Ca$_3$MgAg$_2$ (space group No. 123) / DFT (PBEsol) / B$_0$ 34 GPa
Ag$_2$In$_2$TeSe$_3$ (space group No. 5) / DFT (PBEsol) / B$_0$ 51 GPa
Pb$_3$S$_2$Se (space group No. 71) / PET-OMat-S (machine-learned potential) / B$_0$ 50 GPa
MnTi2S4 (space group C2/m) / DFT (PBEsol) / B$_0$ 54 GPa
tetragonal SnTiO3 (space group P4mm) / PET-MAD-S 1.6+D3(BJ) (machine-learned potential) / B$_0$ 63 GPa; vs measured: SnTiO3 (R-3): bulk modulus = 23 GPa (synchrotron powder diffraction in a diamond anvil cell to 19 GPa)
Sc$_7$Ga$_5$Ge$_6$O$_{30}$ (space group No. 1) / DFT (PBEsol) / B$_0$ 153 GPa
W$_2$IrRh$_3$Al$_2$ (space group No. 107) / HSE06 hybrid DFT / B$_0$ 283 GPa
LaSc$_3$Lu$_4$S$_{12}$ (space group No. 6) / PET-OMAD-S (machine-learned potential) / B$_0$ 63 GPa
SrPtTeO$_6$ (space group No. 149) / MACE-MPA-0 (machine-learned potential) / B$_0$ 94 GPa
K$_3$Ag$_3$Sb$_2$ (space group No. 166) / SevenNet-0+D3(BJ) (machine-learned potential) / B$_0$ 23 GPa
Ag4CuIn3 (space group P3m1) / SevenNet-0 (machine-learned potential) / B$_0$ 59 GPa
Hg$_4$ZnSe$_2$Te$_3$ (space group No. 160) / Stillinger-Weber (force field) / B$_0$ 48 GPa
Ni$_2$Co$_3$Cu$_3$Al$_8$ (space group No. 38) / MACE-MPA-0 (machine-learned potential) / B$_0$ 162 GPa
CdHgZn$_3$Te$_5$ (space group No. 8) / DFT (PBEsol) / B$_0$ 46 GPa
CuTa$_2$O$_6$ (space group No. 44) / SevenNet-l3i5+D3(BJ) (machine-learned potential) / B$_0$ 148 GPa
Ti$_5$Nb (space group No. 10) / r2SCAN meta-GGA / B$_0$ 122 GPa
Ca$_4$AuSnN$_2$ (space group No. 38) / DFT (PBEsol) / B$_0$ 56 GPa
Cu$_2$HgSiSeSTe$_2$ (space group No. 8) / PET-MAD-S 1.6 (machine-learned potential) / B$_0$ 50 GPa
BaSrFe$_2$Rh$_2$P$_4$ (space group No. 21) / HSE06 hybrid DFT / B$_0$ 99 GPa
CoAg$_3$Al$_4$ (space group No. 21) / MACE-MPA-0 (machine-learned potential) / B$_0$ 104 GPa
CdZn4Se4Te (space group R3m) / DFT (PBEsol) / B$_0$ 57 GPa
Ca$_2$CdSbBr$_3$ (space group No. 123) / DFT (PBEsol) / B$_0$ 35 GPa
Sr3Mg2 (space group P4/mmm) / AM05 / B$_0$ 22 GPa
Y$_3$Si$_2$ (space group No. 127) / DFT (PBEsol) / B$_0$ 81 GPa
FrK$_2$AgAu$_2$Bi$_2$ (space group No. 12) / PET-MAD-S 1.6 (machine-learned potential) / B$_0$ 20 GPa
CoB (space group No. 62) / HSE06 hybrid DFT / B$_0$ 343 GPa
Fe$_4$PdNi$_7$ (space group No. 2) / DFT (PBEsol) / B$_0$ 212 GPa
Ba3Ni2O6 (space group I4/mmm) / MACE-MPA-0 (machine-learned potential) / B$_0$ 86 GPa
BaCo2Si2 (space group I4/mmm) / DFT (PBEsol) / B$_0$ 78 GPa
Y3ScAl4O12 (space group Pm) / SevenNet-0 (machine-learned potential) / B$_0$ 194 GPa
Ta$_2$W$_2$VC$_5$ (space group No. 139) / DFT (PBEsol) / B$_0$ 353 GPa
BaMg (space group Pmma) / HSE06 hybrid DFT / B$_0$ 16 GPa